Computed values

[PBEsol] Sr2Co2O5 [Ima2]: cell parameter a = 15.774 Å, b = 5.380 Å, cell length c = 5.342 Å [measured: a = 5.47, b = 5.574, c = 15.745 Å (brownmillerite, on the paper's own axes)]
[vdW-DF-cx] SnCu₂Tl₂S₄ [Ibam, orthorhombic]: cell parameter a = 5.255 Å, b = 11.279 Å, cell length c = 13.408 Å [measured: a = 5.379, b = 11.268, c = 13.413 Å (175 K, diffraction, on the paper's own axes)]
[PBE] In₃AgK₂Se₆ [C2/c, monoclinic]: cell parameter a = 11.921 Å, b = 11.899 Å, cell length c = 21.757 Å, lattice parameter β = 98.17 °
[rev-vdW-DF2] Ta₂Mn₃O₈ [I4₁/a, tetragonal]: cell parameter a = 11.241 Å, cell length c = 9.804 Å [measured: a = 11.273 Å (tetragonal anion-deficient fluorite-related, 300 K, powder neutron diffraction)]
[MS2] YNaTe₄O₁₀ [P4₂/nbc, tetragonal]: cell parameter a = 9.000 Å, cell length c = 13.322 Å [measured: a = 8.934, c = 13.485 Å (298 K, diffraction)]
[revTPSS] jeppeite (Ti₆K₂O₁₃): cell parameter a = 15.679 Å, b = 3.814 Å, cell length c = 9.137 Å, lattice parameter β = 99.70 °
[RPBE] Ag₅CsTe₃ [P4₂/mnm, tetragonal]: cell parameter a = 15.280 Å, cell length c = 4.777 Å [measured: a = 14.672, c = 4.601 Å (diffraction)]
[HSEsol] chalcopyrite GaCuTe₂: cell parameter a = 5.988 Å, cell length c = 11.895 Å [measured: a = 6.023, c = 11.94 Å]
[HSE06+D3] WEuO₄ [I4₁/a, tetragonal] (remark: D3 may have made this false): cell parameter a = 5.383 Å, cell length c = 11.794 Å [measured: a = 5.411, c = 11.936 Å (scheelite type)]
[LAK] Rb2ZrF6 [P-3m1]: cell parameter a = 6.082 Å, cell length c = 4.715 Å [measured: a = 6.16, c = 4.82 Å (diffraction)]
[revTPSS] RhSi [P21/c]: cell parameter a = 4.585 Å, b = 4.594 Å, cell length c = 5.491 Å, lattice parameter β = 117.19 ° [measured: a = 4.589, b = 4.573, c = 5.524 Å (powder, on the paper's own axes)]
[rVV10] orthorhombic W₃Al₂O₁₂: cell parameter a = 12.665 Å, b = 9.164 Å, cell length c = 9.238 Å